Calculated properties

Within GGA-PBE, Sn3Si3C4Ge2 in Cm, #8 (under biaxial strain of +3% in the (001) plane) is found to have a density of states within about 0.4 eV of the Fermi energy of 0.116 states/eV per atom.
HfMoWTiO8 in Pmmm, #47 (under biaxial strain of +2% in the (100) plane) was studied in GGA-PBE, where its maximum distance from Mo to its first-shell neighbors equals 2.106 angstrom and its lattice strain Δd/d0 of the (100) planes equals -1.899 %.
Experiment gives TiO2 (P42/mnm) a highest zone-centre phonon of 828 cm⁻¹ (300 K, polarised Raman). Within r²SCAN+D3(BJ)-ATM, TiO2 (titanium(IV) oxide) in Fd-3m, #227 (remark: without LO-TO splitting) is found to have a highest Γ-point phonon frequency of 1013 cm-1.
Within GGA-PBEsol, MnCo3PbGe3 in R3 is found to have a ρ of 9.964 g/cm^3, an average nearest-neighbor distance of 2.387 angstrom, a cell parameter a of 6.643 angstrom, a unit-cell edge length c of 8.594 angstrom and an average distance from the Ge site to its 8 nearest neighbors of 2.580 angstrom.
Within GGA-PBE, Pb3S2Se in Cmmm (remark: doubtful: the cells may differ in a second way, such as a distortion that only some of them made, so their differences needn't come from the stated change) is found to have a total-energy difference E − E(ordered Imm2) of 1.070 meV/atom.
AlB3P4 in P-6m2, #187 was studied in PBE+D3(BJ) (remark: doubtful), where its unit-cell edge length c equals 13.89 angstrom.
Cr4AlN3 in P6_3/mmc, #194 was studied in PET-OMat-S (machine-learned potential), where its average volume per atom equals 10.0 Å³ per atom.
Within GGA-PBEsol, HfTaTi2Si4 in Pmmm, #47 is found to have an E_form of -0.50 eV per atom.
Within GGA-PBE, BaHg2CTe in P3m1, #156 is found to have an average volume per atom of 27.6 Å³ per atom.
GaVTe4 in P-6m2 (on the lattice of AlVTe4) was studied in r²SCAN, where its density of states within about 0.2 eV of the Fermi energy equals 0.567 states/eV per atom, its spin polarization near the Fermi level equals 12.29 % and its largest on-site spin moment equals 1.363 μ_B.
Within GW (G0W0 from PBE), Mo2SSe2Te in P3m1, #156 is found to have a theoretical band-gap energy of 0.93 eV.
Within PBE+D3(BJ), W3ReS8 in P-6m2 (at 0.5 GPa) is found to have an average volume per atom of 17.1 Å³ per atom.
Within GGA-PBEsol, a sheet of Mg4I5Br3 (+1.5% biaxial strain in its plane) is found to have a theoretical band-gap energy of 3.73 eV.
Cu3GeO4 in Cm was studied in rVV10, where its ρ equals 5.838 g/cm^3, its average nearest-neighbor distance equals 1.951 angstrom, its cell parameter a equals 5.329 angstrom, its cell parameter along the b axis equals 3.856 angstrom, its unit-cell edge length c equals 9.382 angstrom and its conventional unit cell angle β equals 105.0 °.
Within rSCAN, CdHfCl6 in R-3m, #166 (remark: doubtful: it includes the strain energy of another functional's geometry) is found to have an E_form of -1.77 eV per atom.
Ge6SSe3Te2 in C2/m was studied in GGA-PBEsol, where its average volume per atom equals 22.4 Å³ per atom.